Simulation summary

Calculations on type-a potassium copper fluoride with r2SCAN+D3 yield a ΔH$_f$ of -2.40 eV atom⁻¹.
With r²SCAN, we obtain for Cs$_2$Hg$_3$S$_4$ (No. 72) a ΔH$_f$ of -0.73 eV atom⁻¹.
With PBE0, we obtain for NaCl-type rubidium iodide a ΔH$_f$ of -1.67 eV atom⁻¹. In the lab, it shows a formation enthalpy of -328 kJ/mol (298 K).
With rVV10, we obtain for monoclinic potassium ytterbium tungstate a ΔH$_f$ of -2.62 eV atom⁻¹.
Calculations on CsSc(SeO$_3$)$_2$ (No. 62) with r2SCAN+rVV10 yield a ΔH$_f$ of -1.94 eV atom⁻¹.
With revPBE+D3, we obtain for B2 zirconium cobalt (No. 221) a ΔH$_f$ of -0.33 eV atom⁻¹. Measurements on it find a formation enthalpy of -71.6 kJ/mol, or -0.371 eV/atom (298 K, direct synthesis calorimetry).
With r2SCAN0, we obtain for RbAg$_2$SbS$_4$ (No. 154) a ΔH$_f$ of -0.56 eV atom⁻¹.
With vdW-DF3-opt2, we obtain for K$_2$CuIn$_3$Se$_6$ (No. 15) a ΔH$_f$ of -0.73 eV atom⁻¹.
Calculations on layered LiVO$_2$ with RPBE yield a ΔH$_f$ of -2.10 eV atom⁻¹.
With LDA, we obtain for KDP-type ammonium dihydrogen arsenate a ΔH$_f$ of -1.16 eV atom⁻¹. In the lab, it shows a formation enthalpy of -1052 kJ/mol (298 K).
Calculations on lanthanum calcium oxyborate (No. 8) with PBE yield a ΔH$_f$ of -2.98 eV atom⁻¹.
Calculations on lanthanum oxybromide (No. 129) with PBE+D3 yield a ΔH$_f$ of -3.05 eV atom⁻¹.
With PBE0, we obtain for Heusler Co2TiAl (Fm-3m) a ΔH$_f$ of -0.65 eV atom⁻¹. In the lab, it shows a formation enthalpy of -220 kJ/mol (powder, 298 K, high-temperature direct synthesis calorimetry).
With vdW-DF2, we obtain for BaCuTeF (P4/nmm) a ΔH$_f$ of -2.08 eV atom⁻¹.
With PBEsol, we obtain for RbPb2Br5 (I4/mcm) a ΔH$_f$ of -1.13 eV atom⁻¹.
With r2SCAN+D4, we obtain for Ti$_5$Ge$_3$ (No. 193) a ΔH$_f$ of -0.77 eV atom⁻¹. Measurements on it find a formation enthalpy of -558.4 kJ/mol (powder, 298 K, Knudsen effusion mass spectrometry).